Simulation summary

| Formula | Symmetry | System | Theory | Remark | Result | measured |
|---|---|---|---|---|---|---|
| Co<sub>2</sub>Al<sub>2</sub>Si | No. 164 | - | r2SCAN-L | - | electronic density of states near the Fermi level (within about 0.2 eV) 0.618 states/eV per atom | - |
| ScO<sub>2</sub> | No. 12 | +1.5% [100] uniaxial strain | HSE06 | - | theoretical VBM–CBM gap 5.23 eV | - |
| MgAlSiN3 | P21 | - | vdW-DF-cx | - | directionally averaged hole effective mass (harmonic mean) 1.429 m0 | - |
| In<sub>3</sub>Ga<sub>4</sub>PAs<sub>6</sub> | No. 8 | - | PBEsol | - | lowest optical phonon frequency at Γ (imaginary shown as negative) 45.67 cm-1 | - |
| Au<sub>3</sub>Ag<sub>2</sub> | No. 12 | -1.2% isotropic strain within the (001) plane | SevenNet-l3i5 (machine-learned potential) | - | volume per atom 18.0 Å3/atom | - |
| Pd<sub>4</sub>Zn<sub>2</sub>InSn | No. 123 | - | GAM | - | enthalpy of formation -0.61 eV per atom | - |
| GeSi3C3Sn | Cm | +0.5% biaxial strain in the (010) plane | r2SCAN | - | volume per atom 14.0 Å3/atom | - |
| MoS<sub>3</sub> | No. 74 | +2% isotropic strain within the (001) plane | r2SCAN | - | lattice parameter a 6.966 Å; b lattice parameter 8.216 Å; length of lattice vector c 5.467 Å; D<sub>calc</sub> 4.079 g/cm³; ⟨d<sub>NN</sub>⟩ 2.259 Å; distance from molybdenum to the closest atom in its first coordination shell 2.339 Å | - |
| Ta<sub>2</sub>NbMo<sub>3</sub> | No. 166 | - | LAK | - | volume per atom 18.0 Å3/atom | - |
| Heusler Co<sub>2</sub>MnGa | No. 225 | +3% [111] uniaxial strain | PET-OMat-S (machine-learned potential) | without LO-TO splitting | highest Γ-point phonon frequency 260 cm-1 | Co2MnGa (Fm-3m): highest zone-centre phonon 260 cm⁻¹ (film, room-temperature infrared reflectance and transmittance) |
| K<sub>3</sub>As | No. 194 | - | PET-OMAD-S (machine-learned potential) | without LO-TO splitting | highest Γ-point phonon frequency 137 cm-1 | - |
| Y<sub>5</sub>SbAs<sub>4</sub> | No. 71 | with the lattice vectors of Sc<sub>5</sub>SbAs<sub>4</sub> | r2SCAN | - | electronic density of states near the Fermi level (within about 0.2 eV) 0.111 states/eV per atom | - |